First-principles data

[r²SCAN+rVV10] monoclinic Cs3NbTeS3 (Pm): cell volume per atom = 38 Å^3/atom
[r2SCAN meta-GGA] Ni3BeAlSi5 (P3m1): cell volume per atom = 13 Å^3/atom
[HSEsol] triclinic Mg8Zn3GaSe12 (P1): cell volume per atom = 25 Å^3/atom
[r2SCAN meta-GGA] rhombohedral RbHoO2 (R-3m): cell volume per atom = 17 Å^3/atom [expt.: volume 16.76 Å³/atom (diffraction)]
[r2SCAN meta-GGA] orthorhombic Rb2B3C22 (Cmmm): cell volume per atom = 15 Å^3/atom
[DFT (PBEsol)] tetragonal HfCu (P4/nmm): cell volume per atom = 16 Å^3/atom
[HSE06 hybrid DFT] monoclinic NaAgMgZnGa2S6 (C2): cell volume per atom = 22 Å^3/atom
[r²SCAN+U] monoclinic titanium(IV) oxide (TiO2) (C2/m): cell volume per atom = 12 Å^3/atom [expt.: TiO2 (P42/mnm): volume 10.41 Å³/atom (diffraction)]
[r2SCAN meta-GGA] Cu6GeSi2S9 (P1): cell volume per atom = 18 Å^3/atom
[HSE06+D3] rhombohedral Pb2SeI2 (R-3m): cell volume per atom = 35 Å^3/atom
[r2SCAN meta-GGA] V3FePt2 (P4/mmm): cell volume per atom = 14 Å^3/atom
[r²SCAN+rVV10] Pb2ZrTiO8 (P2/c): cell volume per atom = 12 Å^3/atom
[r2SCAN meta-GGA] tetragonal Mn5GaB2 (I4/mcm): cell volume per atom = 11 Å^3/atom
[r²SCAN+rVV10] monoclinic vanadium(IV) telluride (VTe2) (C2/m): cell volume per atom = 26 Å^3/atom [expt.: volume 24.47 Å³/atom (diffraction)]
[r2SCAN meta-GGA] tetragonal ZrPd5Si (P4/mmm): cell volume per atom = 16 Å^3/atom
[r²SCAN+rVV10] cubic Sc4As3Te (Pm-3m): cell volume per atom = 21 Å^3/atom